First-principles data

Compound & Symmetry & Case & Functional & Remark & Result & lab value \\
\hline
rhombohedral NaYAsBr & R3m, rhombohedral & pressure: 6 GPa & DFT (LDA) & - & volume 22.2 Å3/atom & - \\
orthorhombic TiSnSe$_{4}$ & Pmn2$_{1}$, orthorhombic & - & DFT-r2SCAN & - & density of states N(E) averaged over approximately E$_{F}$ ± 0.4 eV 0.304 states/eV per atom & - \\
orthorhombic ordered Mg$_{0.2}$Cd$_{0.8}$S$_{0.2}$Se$_{0.8}$ & Imm2, orthorhombic & - & DFT-PBEsol & - & volume 27.0 Å3/atom & - \\
tetragonal In$_{2}$AlP$_{2}$As & I-4m2, tetragonal & - & DFT-PBEsol & - & Voigt–Reuss–Hill shear modulus 33.41 GPa; Young's modulus (Voigt–Reuss–Hill average) 86.29 GPa; elastic stiffness coefficient c$_{11}$ 122.4 GPa; elastic stiffness coefficient c$_{12}$ 32.46 GPa; elastic stiffness coefficient c$_{13}$ 54.04 GPa & - \\
rhombohedral MnSnSe$_{3}$ & R3, rhombohedral & under uniaxial strain of +2% in the [0001] direction & DFT-HSE06 & - & magnetization M 0.76 μB per atom & - \\
GaB4N3Sb2 & R3m & - & DFT-PBEsol & - & heat of formation 0.34 eV per atom & - \\
W4SeS7 & R3m & -0.5% biaxial strain in the (0001) plane & SevenNet-l3i5+D3(BJ) (machine-learned potential) & - & volume 17.5 Å3/atom & - \\
monoclinic Cu$_{3}$In$_{2}$AlO$_{6}$ & C2/m, monoclinic & +2% axial strain along [100] at fixed cross-section & optB88-vdW & - & calculated energy gap 0.41 eV & - \\
monoclinic ordered WSe$_{0.25}$Te$_{1.75}$ & Pm, monoclinic & - & rVV10 & - & calculated smallest direct gap 0.776 eV & - \\
orthorhombic CsNbWO$_{6}$ & Imma, orthorhombic & (100) plane strained biaxially by +4.5% & DFT-r2SCAN & - & directional harmonic mean hole mass ⟨1/m$_{h}$*⟩⁻¹ 1.739 m0; E$_{strained}$ − E$_{unstrained}$ 52.66 meV per atom; mean in-plane stress (negative in compression) 11.46 GPa & - \\
Pt3Al & Pm-3m & +3% uniaxial strain along [110] & revPBE & - & calculated energy gap 0.00 eV & - \\
GdVO4 & I41/amd & - & PET-OMat-S (machine-learned potential) & - & volume 14.2 Å3/atom & volume 13.63 Å³/atom (diffraction) \\
HfZrS2Se2 & P-3m1 & +1% biaxial strain in the (0001) plane & DFT-r2SCAN & - & calculated energy gap 0.51 eV & - \\
rhombohedral ordered Ge$_{0.2}$Si$_{0.8}$C & R3m, rhombohedral & pressure: 1 GPa & DFT-r2SCAN & - & density of states N(E) averaged over approximately E$_{F}$ ± 0.2 eV 0.156 states/eV per atom & - \\
tetragonal Ca$_{2}$H$_{2}$ClBr & P4mm, tetragonal & (001) plane strained biaxially by -1% & DFT-HSE06 & - & calculated energy gap 5.17 eV & - \\
HfZrSi2O8 & P1 & - & MACE-MPA-0 (machine-learned potential) & - & heat of formation -3.15 eV per atom & - \\
rhombohedral InScZnO$_{4}$ & R3m, rhombohedral & (11-20) plane strained biaxially by -1.6% & DFT-PBE & doubtful & directional harmonic mean hole mass ⟨1/m$_{h}$*⟩⁻¹ 2.014 m0 & - \\
B2 AuZn & Pm-3m & - & vdW-DF-cx & - & heat of formation -0.24 eV per atom & formation enthalpy -46.1 kJ/mol (298 K) \\
orthorhombic NbSnReWS$_{8}$ & Pmm2, orthorhombic & - & r²SCAN+D3(BJ) & - & mass per unit volume 5.954 g/cm^3; mean NN distance 2.443 Å; cell length a 3.355 Å; lattice parameter b 12.07 Å; cell length c 5.774 Å; average Sn-site bond length (6 nearest neighbors) 2.562 Å & - \\
V3Pb & P63/mmc & on the lattice of V3Sn & DFT-r2SCAN & - & density of states N(E) averaged over approximately E$_{F}$ ± 0.2 eV 1.165 states/eV per atom & - \\
SnSSe & P-6m2 & - & r²SCAN+rVV10 & - & density of states N(E) averaged over approximately E$_{F}$ ± 0.2 eV 0.359 states/eV per atom & - \\
cubic LaVO$_{3}$ & Pm-3m, cubic & - & PBEsol+U & doubtful & magnetization M 0.12 μB per atom & - \\
rock-salt CaSe & - & - & HSE06@PBE & - & calculated smallest direct gap 4.175 eV & smallest direct gap 4.9 eV (NaCl structure, 2 K, at X) \\
trigonal ordered Mg$_{0.25}$Zn$_{0.75}$O & P3m1, trigonal & +2.4% biaxial strain in (11-20), no Poisson relaxation & DFT-PBEsol & - & mean NN distance 2.000 Å; smallest first-neighbour distance of magnesium 1.990 Å; maximum distance from Mg to its first-shell neighbors 2.026 Å & - \\